Computed values

r²SCAN+D3(BJ) predicts that orthorhombic CH4N2Se (P2_12_12) has a mean atomic volume of 11.5 Å3/atom.
HSE06 hybrid DFT gives CaLa2GeO6 (R-3) a mean atomic volume of 13.1 Å3/atom.
CHGNet 0.3.0 (machine-learned potential) gives orthorhombic NiRu3 (Pmm2) (biaxial ε∥ = +1.5%, (001) plane) a mean atomic volume of 13.4 Å3/atom.
SevenNet-l3i5 (machine-learned potential) gives NbIr3Ga2 (P4/mmm) (at 5 GPa) a mean atomic volume of 14.8 Å3/atom.
MACE-MPA-0 (machine-learned potential) gives Co2Pd6Ni (Fmmm) (-1.5% biaxial strain in the (001) plane) a mean atomic volume of 13.9 Å3/atom.
GGA-PBEsol gives rhombohedral Co2O6PdRh (R3) (R3 ordering, 25% unlike pairs) a mean atomic volume of 9.5 Å3/atom.
GGA-PBEsol predicts that monoclinic CaCu4MgSb4Sr2 (C2/m) (biaxial ε∥ = -1%, (001) plane) has a mean atomic volume of 22.5 Å3/atom.
HSE06+D3 predicts that monoclinic C6FI2N3O6 (C2) (at a pressure of 1 GPa) has a mean atomic volume of 15.4 Å3/atom.
GGA-PBEsol predicts that tetragonal BaMn4P4Y (P4/mmm) (at a pressure of 4.5 GPa) has a mean atomic volume of 15.3 Å3/atom.
r2SCAN meta-GGA predicts that tetragonal platinum(II) sulfide has a mean atomic volume of 18.7 Å3/atom. In the lab, it shows a volume of 18.36 Å³/atom (diffraction).
PBEsol+SOC predicts that cubic Co4SnU (F-43m) (ε_[111] = +0.5%, uniaxial) has a mean atomic volume of 13.5 Å3/atom.
r2SCAN meta-GGA predicts that monoclinic Cr5Te8 has a mean atomic volume of 25.8 Å3/atom.